C₁₆H₂₄Br₄CuN₂ (C2) | TPSSh | maximum local spin moment: 0.491 Bohr magnetons
ScFeO₃ (P4mm) | LDA+U | maximum local spin moment: 4.012 Bohr magnetons; vs experiment: ScFeO3 (R3c): ordered moment 3.71 μB (for Fe, 5 K, neutron powder diffraction)
VHfS₄ (I4̄), ferromagnetic (110) planes stacked antiferromagnetically | r2SCAN | maximum local spin moment: 0.970 Bohr magnetons
PdFe (Pm-3m) | optB86b-vdW (remark: not the ground state) | maximum local spin moment: 3.032 Bohr magnetons; vs experiment: PdFe (P4/mmm): ordered moment 3.01 μB (for Fe, extrapolated from room temperature to 0 K, by neutron diffraction)